formula	space group	case	functional	result	observed
Cl3 Cs1 Hg1	I4/mcm	-	HSE06 under pressure (with r²SCAN's cells and pressures)	HSE06 bandgap deformation potential dE_g/dlnV 6.57 eV; HSE06 minimum direct gap deformation potential dE_g^dir/d ln V 7.03 eV	-
KAg2AcTe4	I4mm	-	r²SCAN+rVV10	ΔE_f -0.9 eV/atom	-
C4 K2 Mg1	I-42d	-	r²SCAN	magnetization M 0.0 μB/atom	-
NiMnF6	R-3	-	PBE	ΔE_f -2.1 eV/atom	-
Mo1 Na2 O4	Cmcm	-	r²SCAN	bulk modulus B 41 GPa	-
Cl10 Sc1 Ti4	P1	-	r²SCAN linear response	energy width of the spin-wave dispersion from a linear-response (LR) calculation 597 meV; T_N^MFA (linear response) 450 K	-
Nb3 Sn1 Ti4	Im-3m	-	PBE	volume per atom 18 Å³/atom	-
F5 Mn1 Rb2	I4mm	-	r²SCAN+U	ΔE_f -2.9 eV/atom	-
Bi2 Cu1 Pd5	Pmma	-	r²SCAN	ΔE_f -0.2 eV/atom	-
hilgardite-1A (Ca2B5O9Cl·H2O)	P1	-	HSE06	calculated min. direct gap 7.07 eV	-
La1 Rh12 Sr4	I-4m2	-	r²SCAN	volume per atom 19 Å³/atom	-
LiOs2	P-3m1	-	r²SCAN	ΔE_f 0.3 eV/atom	-
Ni3 Si1 Zn2	P-3m1	-	r²SCAN	shear modulus μ 50 GPa; tensile modulus 137 GPa	-
Mn4 Na1 O8	C2/m	-	r²SCAN+U+rVV10	calculated E_gap 0.8 eV	-
I2 Sn1	Pnma	start: r²SCAN	GW (G0W0@r²SCAN)	calculated E_gap 3.1 eV	I2 Sn1 (C2/m): optical gap 2.57 eV (the direct exciton band, at 13 K, by polarised reflectivity, on a single crystal)
Li13Cr5O18	Fdd2	metal: Li, role: cathode, start: crystal	r²SCAN+U+rVV10	gravimetric Li capacity (1.5 V lower cut-off) 336 mAh/g; ΔV/V (Li half-cell, discharged to 1.5 V) 24 %	-